First-principles data

HfCoGe<sub>2</sub>Si<sub>2</sub> (space group R3m) by r²SCAN+rVV10 => mean atomic volume 15.9 A^3/atom
sodium mercury tin sulfide (Na<sub>2</sub>HgSnS<sub>4</sub>) (space group I-4) by DFT-PBEsol => formation energy from the elements -0.68 eV per atom
Sc2ZrPdPt2 (space group C2/c), +1% biaxial strain in the (001) plane by SevenNet-0 (machine-learned potential) => ΔE vs. the undeformed cell 1.724 meV/atom, mean in-plane normal stress in the tension-positive convention 1.413 GPa
MgLaLuSiO<sub>6</sub> (space group R3) by WC => mean atomic volume 10.7 A^3/atom
rock-salt ZnO (space group Fm-3m), +1% uniaxial strain along [001], other dimensions held by DFT (LDA) => lowest optical phonon frequency at Γ (imaginary shown as negative) 209.5 cm⁻¹
magnesium cadmium zinc telluride (MgCdZn<sub>2</sub>Te<sub>4</sub>) (space group R3m) by PET-MAD-S 1.6 (machine-learned potential) (remark: without LO-TO splitting) => highest phonon wavenumber at q = 0 (without LO–TO splitting) 285 cm⁻¹
Mg-Sr compound Mg<sub>3</sub>Sr (space group Fm-3m) by DFT-r2SCAN => DOS within ~0.2 eV of E<sub>F</sub> 0.597 states/eV per atom, average electron speed at the Fermi level 5.752 10⁵ m/s, free-carrier plasma energy averaged over all directions 4.448 eV, direction-averaged ρλ 17.02 10⁻¹⁶ Ω m²
Nb-Ta-Mo compound NbTa<sub>2</sub>Mo<sub>3</sub> (space group Amm2) by DFT-r2SCAN => DOS within ~0.2 eV of E<sub>F</sub> 0.648 states/eV per atom, free-carrier plasma energy averaged over all directions 7.234 eV, direction-averaged ρλ 7.482 10⁻¹⁶ Ω m²
YScRhNi (space group F-43m) by DFT-PBEsol => K<sub>0</sub> 118 GPa
N (space group C2/c), at 8 GPa by rVV10 => unit cell dimension a 5.323 Å, b lattice parameter 3.327 Å, lattice constant c 6.161 Å, density ρ 1.840 g/cc, mean NN distance 1.102 Å, shortest N nearest-neighbour distance 1.102 Å [measured: N2 (solid, Pa-3) at ambient pressure: density 1.026 g/cm³ (solid, low temperature)]
Ti-Ni-Pt compound TiNi<sub>2</sub>Pt<sub>2</sub> (space group C2/m) by DFT-r2SCAN => formation energy from the elements -0.53 eV per atom
Co-Al-Cu compound CoAl<sub>2</sub>Cu (space group P4/mmm) by DFT-r2SCAN => mean atomic volume 12.2 A^3/atom
Ga<sub>6</sub>N<sub>2</sub>Sb<sub>3</sub>As (space group P1) by DFT-HSE06 => theoretical E<sub>gap</sub> 0.00 eV
PtPd2In (space group P4/mmm) by DFT (LDA) => DOS within ~0.2 eV of E<sub>F</sub> 0.789 states/eV per atom, average electron speed at the Fermi level 3.717 10⁵ m/s
27R-silicon carbide (space group R3m), -0.8% isotropic strain within the (0001) plane by DFT-PBEsol => mean atomic volume 10.2 A^3/atom [measured: unstrained SiC (27-layer polytype, R3m): volume 10.34 Å³/atom (diffraction)]
SrPbP (space group P4/nmm) by DFT-HSE06 => K<sub>0</sub> 41 GPa